Calculated properties

Ge3Si3C2 [Cm] by PET-OMat-S (machine-learned potential) => volume 15.8 Å³ per atom
LiMoOsAl [F-43m], +1.2% biaxial strain parallel to (001) by r2SCAN => volume 13.9 Å³ per atom
Nb4TiCN4 [P-6m2] by PET-OMat-S (machine-learned potential) => volume 11.0 Å³ per atom
In2O3 [Pbcn], -0.75% uniaxial strain along [010] by CHGNet 0.3.0 (machine-learned potential) => volume 12.8 Å³ per atom [lab value: unstrained In2O3 (R-3c): volume = 12.61 Å³/atom (diffraction)]
CsVI3 [P63/mmc] by SCAN+rVV10 (remark: not the ground state) => volume 39.1 Å³ per atom [lab value: volume = 38.72 Å³/atom (diffraction)]
ScBiO3 [Cc], +3% biaxial strain in the (100) plane by PBEsol => volume 14.1 Å³ per atom [lab value: unstrained ScBiO3 (C2): volume = 13.73 Å³/atom (diffraction)]
Ba5Sb2OSe [P4/mmm] by PBEsol => volume 35.8 Å³ per atom
TiMoRu3Ir3 [P4mm] by revTPSS => volume 14.0 Å³ per atom
GaB2N2P [I-4m2], -1% biaxial strain parallel to (110) by PBEsol => volume 9.4 Å³ per atom
CdHgZn2Se4 [P-42m] by Stillinger-Weber (force field) => volume 25.2 Å³ per atom
BaTaP2 [R-3m] by OFR2 => volume 21.9 Å³ per atom
Pd3WS3Se2 [Cm] by r2SCAN+D3(BJ)+SOC => volume 18.7 Å³ per atom
CdGaAsSe [R3m] by PET-OMat-S (machine-learned potential) => volume 26.6 Å³ per atom
MgZn3Se2Te2 [P3m1], P = 6 GPa by PET-OMat-S+D3(BJ) (machine-learned potential) => volume 24.0 Å³ per atom
ScInSb2Se6 [R3m] by r2SCAN+rVV10 => volume 26.1 Å³ per atom
Ba3As2P4N8O6 [P-1], -1.2% uniaxial strain along [001] by r2SCAN+SOC => volume 13.6 Å³ per atom